| compound | symmetry | case | method | remark | result | expt. |
|---|---|---|---|---|---|---|
| L12 Pd$_3$Sn | Pm-3m | - | DFT-PBEsol | - | volume 15.7 A^3/atom | volume = 15.71 Å³/atom (diffraction) |
| Ga2AlBP3Sb | P3m1 | 2 + 2 superlattice | DFT-r2SCAN | - | D$_{calc}$ 4.064 g/cm³; ⟨d$_{NN}$⟩ 2.288 Å; unit cell dimension a 3.802 Å; c lattice constant 25.58 Å; average distance from Al to its 4 nearest neighbors 2.383 Å; average distance from B to its 4 nearest neighbors 2.238 Å | - |
| Al$_4$GaGeMn$_2$ | P-6m2 | 1 + 1 superlattice | DFT (LDA) | - | theoretical electronic band gap 0.00 eV | - |
| Ag$_2$AsMg$_2$P | P4/nmm | 4 + 4 superlattice | DFT-r2SCAN | - | D$_{calc}$ 5.596 g/cm³; ⟨d$_{NN}$⟩ 2.662 Å; unit cell dimension a 4.007 Å; c lattice constant 27.37 Å; average distance from P to its 9 nearest neighbors 2.770 Å; average distance from As to its 9 nearest neighbors 2.814 Å | - |
| ordered Pt$_3$Al$_{0.5}$Ga$_{0.5}$ | R-3m | 2 + 2 superlattice | DFT-PBEsol | - | E$_f$ -0.58 eV atom⁻¹ | - |
| CoIr$_2$Ta | Ama2 | - | DFT-PBEsol | - | D(E) averaged from about 0.4 eV below to about 0.4 eV above E$_F$ 0.665 states/eV per atom | - |
| Ba$_2$CuPtSb$_2$ | P-6m2 | - | DFT (LDA) | - | D(E) averaged from about 0.4 eV below to about 0.4 eV above E$_F$ 0.445 states/eV per atom | - |
| Sr2Ca2NiCo3 | Pmm2 | 1 + 1 superlattice | MACE-MPA-0 (machine-learned potential) | - | volume 24.6 A^3/atom | - |
| AsCuPZr$_2$ | P3m1 | 4 + 4 superlattice | DFT-r2SCAN | - | volume 17.2 A^3/atom | - |
| Zn2Cd2S2SeTe | P-4 | 2 + 2 superlattice | revTPSS | - | directionally averaged hole effective mass (harmonic mean) 0.298 m₀ | - |
| Ru$_3$Ta$_2$Ti$_2$W | P4/mmm | 4 + 4 superlattice | DFT-PBEsol | - | bulk modulus K 242 GPa | - |
| Ba₄SeSTe₂ | Pmm2 | - | MS1 | doubtful: it includes the strain energy of another functional's geometry | E$_f$ -2.09 eV atom⁻¹ | - |
| C$_2$GaInO$_2$Y$_2$ | P3m1 | 1 + 1 superlattice | DFT (LDA) | - | effective mass of electrons 0.67 m₀ | - |
| germanium phosphide | - | free-standing 2D crystal, two layers, parallel, P over P | r2SCAN+D3(BJ) | - | interlayer binding energy E$_b$ of the two sheets 0.173 J m-2 | - |
| A15 Mo3Al | Pm-3n | - | PET-MAD-S 1.6 (machine-learned potential) | - | volume 15.2 A^3/atom | - |
| Co$_2$IrW | Amm2 | - | DFT-r2SCAN | - | unit cell dimension a 4.225 Å; b-axis length 5.298 Å; c lattice constant 9.099 Å; D$_{calc}$ 16.11 g/cm³; ⟨d$_{NN}$⟩ 2.571 Å; average distance from W to its 12 nearest neighbors 2.626 Å | - |